Simulation summary

formula  space group  method  result  lab value
Al2As2BeI2  P-42_1m  HSE06+D3  calculated direct gap Eg^dir 2.69 eV; mass density 4.35 g/cm³  -
In2Se3Si  P-1  HSE06  calculated direct gap Eg^dir 0.95 eV  -
RbGeCl3  P21/m  HSE06  calculated direct gap Eg^dir 4.63 eV  optical gap = 3.9 eV (powder, UV-visible absorption edge)
F8PbSn  Pmma  HSE06  calculated direct gap Eg^dir 4.15 eV  -
AlCl6CuTl2  R3  r2SCAN+rVV10  calculated direct gap Eg^dir 2.32 eV  -
alluaudite-like In2Na3O12P3  -  r2SCAN  calculated direct gap Eg^dir 4.25 eV  -
Ga2O4Sr  P6_322  HSE06  calculated direct gap Eg^dir 4.43 eV  -
Cu2HgI4  P-42m  HSE06+D3  calculated direct gap Eg^dir 1.57 eV; mass density 6.32 g/cm³; ΔE vs. competing phases 6 meV per atom  Cu2HgI4 (I-42m): band gap = 1.96 eV (film, optical measurement); Cu2HgI4 (α (high-temperature, disordered sphalerite-like), F-43m): density = 6.009 g/cm³
BiF8Rh  P-1  HSE06  calculated direct gap Eg^dir 2.17 eV  -
ClLuO  P4/nmm  HSE06  calculated direct gap Eg^dir 6.52 eV  -
Cl2PtS6  P2_1/c  HSE06  calculated direct gap Eg^dir 2.85 eV  -
BaMg2Bi2  P-3m1  HSE06  calculated direct gap Eg^dir 1.07 eV; mass density 5.87 g/cm³; ΔE vs. competing phases -99 meV per atom  density = 5.95 g/cm³ (Al2CaSi2 type, X-ray density)